DFT results

LiNiPO4 [Cmcm] by r2SCAN+U -> magnetic moment per atom 0.00 μB/atom
strontium zinc oxide (Sr₂ZnO₃) [C2/c] by DFT-r2SCAN -> ε∞ 3.69, ionic dielectric constant 11.3, refractive index 1.92, Δn 0.045, normal-incidence reflectance below the band gap 0.099, electronic part of the polarisability (αel) 10.2 Å³ per formula unit
Sr5Ta4O15 [P-3m1], holes by r2SCAN + spin-orbit coupling -> S at carrier concentration 1e+18 cm⁻³ and T = 300 K 577 uV/K, S at carrier concentration 1e+19 cm⁻³ and T = 300 K 380 uV/K, S at carrier concentration 1e+20 cm⁻³ and T = 300 K 190 uV/K, S at carrier concentration 1e+21 cm⁻³ and T = 300 K 65 uV/K
CaSF [Cmce], absolute temperature 300 K by DFT-r2SCAN -> median mean free path (MFP) of heat-conducting phonons 9.0 nm, median group velocity vg of the heat carriers 3.2 km s⁻¹, median heat-carrier lifetime 2.6 ps
TeO₂ [Pmc2₁] by r2SCAN+rVV10 -> B0 34 GPa [expt.: TeO2 (P43212): bulk modulus 45.3 GPa (single crystal, 303 K, resonant ultrasound spectroscopy)]
BaCaTi2N4 [P4mm] by DFT-r2SCAN -> static εr 51.9
Al2Ge2O7 [C2/c], at 300 K by DFT-r2SCAN -> a-axis phonon thermal conductivity κph 12 W m⁻¹ K⁻¹, lattice thermal conductivity κl in the b direction 12 W m⁻¹ K⁻¹, lattice thermal conductivity along [001] 12 W m⁻¹ K⁻¹
thorium ruthenium phosphide (ThRu₄P₁₂) [Im3̄] by DFT-r2SCAN -> calculated energy gap 0.22 eV
gadolinium rhodium carbide (GdRh₃C) [Pm3̄m] by DFT-r2SCAN -> average phonon frequency ⟨ω⟩ 193 cm⁻¹, first-moment Debye temperature 370 K, maximum phonon gap 0 cm⁻¹, ZPE 35.8 meV/atom, gravimetric heat capacity at constant volume (298 K) 0.237 J/g·K
Mg14CdZnO16 [Pmmm], electrons by r2SCAN + spin-orbit coupling -> maximum PF/τ at 300 K 2.5 ×10¹⁰ W/(m K² s), maximum PF/τ at 600 K 6.8 ×10¹⁰ W/(m K² s), maximum PF/τ at 900 K 12 ×10¹⁰ W/(m K² s)
AgCrOF₄ [P1̄], absolute temperature 300 K by r2SCAN+U -> phonon frequency below which 50% of the heat is carried 62 cm⁻¹, phonon frequency below which 90% of the heat is carried 288 cm⁻¹
B₂O₃-I by DFT-r2SCAN (remark: signs depend on the cell's orientation) -> piezoelectric modulus e11 -0.20 C/m2, piezoelectric modulus e14 0.09 C/m2
lithium erbium germanide (LiErGe) [P6̄2m] by DFT-r2SCAN -> r.m.s. amplitude of thermal vibration of Li along the c-axis at T = 298 K 0.105 Å, 298 K rms displacement ⟨u_⊥c²⟩^(1/2) of lithium atoms 0.111 Å, r.m.s. amplitude of thermal vibration of Er along the c-axis at T = 298 K 0.079 Å, 298 K rms displacement ⟨u_⊥c²⟩^(1/2) of erbium atoms 0.083 Å, r.m.s. amplitude of thermal vibration of Ge along the c-axis at T = 298 K 0.073 Å, 298 K rms displacement ⟨u_⊥c²⟩^(1/2) of germanium atoms 0.084 Å
InSbSe₃ [Cmc2₁], holes in the valence band by HSE06 + spin-orbit coupling -> S at carrier concentration 1e+18 cm⁻³ and T = 300 K 418 uV/K, S at carrier concentration 1e+19 cm⁻³ and T = 300 K 233 uV/K, S at carrier concentration 1e+20 cm⁻³ and T = 300 K 112 uV/K, S at carrier concentration 1e+21 cm⁻³ and T = 300 K 44 uV/K
Co2TeO3 [C2/c], at 600 K by r2SCAN+U -> lattice component of thermal conductivity (κl) 2.2 W m⁻¹ K⁻¹, monoisotopic lattice thermal conductivity 2.2 W m⁻¹ K⁻¹, lattice thermal conductivity at a crystallite size of 100 nm 1.8 W m⁻¹ K⁻¹, lattice component of thermal diffusivity 0.78 mm²/s, ρc_v 2.80 MJ/(m³ K), heat-capacity-weighted mean anharmonic linewidth relative to frequency (%) 6.4
barium calcium manganese oxide (BaCaMn₂O₅) [P4/mmm] by r2SCAN+U and HSE06 -> ε∞ 4.95, ionic dielectric constant 12.1, refractive index 2.22, Δn 0.179, normal-incidence reflectance below the band gap 0.144, electronic part of the polarisability (αel) 15.2 Å³ per formula unit
Al₂GeO₄ [Ama2], holes in the valence band by HSE06 + spin-orbit coupling -> S at carrier concentration 1e+18 cm⁻³ and T = 300 K 697 uV/K, S at carrier concentration 1e+19 cm⁻³ and T = 300 K 499 uV/K, S at carrier concentration 1e+20 cm⁻³ and T = 300 K 303 uV/K, S at carrier concentration 1e+21 cm⁻³ and T = 300 K 122 uV/K
Ga2SbAs [I-42d] by DFT-r2SCAN -> Fröhlich coupling constant αh 0.090, Frohlich parameter (electron) 0.031
kieserite-type ZnSeO₄·H₂O by DFT-r2SCAN -> average Zn vibrational frequency ωav 164 cm⁻¹, average H vibrational frequency ωav 1697 cm⁻¹, average Se vibrational frequency ωav 339 cm⁻¹, average O vibrational frequency ωav 447 cm⁻¹
Nd(HCO2)3 [R3m] by DFT-r2SCAN (remark: signs depend on the cell's orientation) -> piezoelectric charge constant (d15) -7.3 pC/N, piezoelectric charge constant (d22) 4.1 pC/N, piezoelectric charge constant (d31) 0.4 pC/N, piezoelectric charge constant (d33) -3.1 pC/N
InSiSe₃ [P3̄1m], absolute temperature 600 K by r2SCAN+rVV10 -> phonon frequency below which 50% of the heat is carried 30 cm⁻¹, phonon frequency below which 90% of the heat is carried 76 cm⁻¹
cesium copper zirconium selenide (CsCuZrSe₃) [Cmcm], n-type conduction by HSE06 + spin-orbit coupling -> S at carrier concentration 1e+18 cm⁻³ and T = 300 K -602 uV/K, S at carrier concentration 1e+19 cm⁻³ and T = 300 K -404 uV/K, S at carrier concentration 1e+20 cm⁻³ and T = 300 K -213 uV/K, S at carrier concentration 1e+21 cm⁻³ and T = 300 K -49 uV/K
K₂B₂Se₇ [C2/c], absolute temperature 300 K by r2SCAN+rVV10 -> lattice component of thermal conductivity (κl) 0.91 W m⁻¹ K⁻¹, monoisotopic lattice thermal conductivity 0.93 W m⁻¹ K⁻¹, lattice thermal conductivity at a crystallite size of 100 nm 0.73 W m⁻¹ K⁻¹, lattice component of thermal diffusivity 0.65 mm²/s, ρc_v 1.41 MJ/(m³ K), heat-capacity-weighted mean anharmonic linewidth relative to frequency (%) 2.6
MnCN₂ [R3̄m], absolute temperature 600 K by DFT-r2SCAN -> lattice component of thermal conductivity (κl) 4.2 W m⁻¹ K⁻¹, monoisotopic lattice thermal conductivity 4.2 W m⁻¹ K⁻¹, lattice thermal conductivity at a crystallite size of 100 nm 3.7 W m⁻¹ K⁻¹, lattice component of thermal diffusivity 1.4 mm²/s, ρc_v 3.06 MJ/(m³ K), heat-capacity-weighted mean anharmonic linewidth relative to frequency (%) 8.0
NH4La(SO4)2 [P21/m] by DFT-r2SCAN (remark: has imaginary modes) -> ε∞ 2.70, refractive index 1.64, Δn 0.034, normal-incidence reflectance below the band gap 0.059, electronic part of the polarisability (αel) 15.3 Å³ per formula unit, highest polar LO phonon frequency 3468 cm⁻¹ [expt.: NH4La(SO4)2 (phase not stated): refractive index 1.655 (least principal value)]
chalcopyrite In₀.₅Ga₀.₅Sb by r2SCAN+rVV10 -> percent change in lattice parameter a per 1% change in volume 0.33, percentage lattice strain Δc/c at 1% volume dilatation 0.33
B6O [Cmcm], at 600 K by DFT-r2SCAN -> intragrain lattice thermal conductivity along a for a grain size of 100 nm 36 W m⁻¹ K⁻¹, lattice contribution to the thermal conductivity along b within one grain of size 100 nm 24 W m⁻¹ K⁻¹, c-axis lattice thermal conductivity of a single 100 nm grain 26 W m⁻¹ K⁻¹
Gadox (Gd₂O₂S) by DFT-r2SCAN -> lattice vibrational free energy at 50 K 48 meV/atom, lattice vibrational free energy at 100 K 46 meV/atom, lattice vibrational free energy at 200 K 34 meV/atom, lattice vibrational free energy at 298 K 12 meV/atom, lattice vibrational free energy at 600 K -94 meV/atom, lattice vibrational free energy at 1000 K -292 meV/atom
ordered CdTe₀.₅Se₀.₂₅S₀.₂₅ [I4̄2m], absolute temperature 300 K by r2SCAN+rVV10 -> cubic force at classical thermal amplitudes (% of harmonic) 24, four-phonon share of heat-carrying phonon scattering in per cent 29, tunnelling contribution as a percentage of thermal conductivity 3
bismuth tantalum oxide (BiTaO₄) [I4₁/a], n-type conduction by r2SCAN + spin-orbit coupling -> maximum PF/τ at 300 K 21 ×10¹⁰ W/(m K² s), maximum PF/τ at 600 K 33 ×10¹⁰ W/(m K² s), maximum PF/τ at 900 K 38 ×10¹⁰ W/(m K² s)
2H-MoSe₂, absolute temperature 300 K by r2SCAN+rVV10 -> a-axis phonon thermal conductivity κph 49 W m⁻¹ K⁻¹, lattice thermal conductivity κl in the b direction 49 W m⁻¹ K⁻¹, lattice thermal conductivity along [001] 1.6 W m⁻¹ K⁻¹ [expt.: thermal conductivity 30 W/(m K) (in the basal plane, 295 K, frequency-domain magneto-optical Kerr effect), thermal conductivity 2.5 W/(m K) (along c, 295 K, time-domain thermoreflectance)]
barium chromium nitride (Ba₅CrN₅) [C2/m], absolute temperature 600 K by r2SCAN+rVV10 -> cubic force at classical thermal amplitudes (% of harmonic) 21, four-phonon share of heat-carrying phonon scattering in per cent 9, tunnelling contribution as a percentage of thermal conductivity 16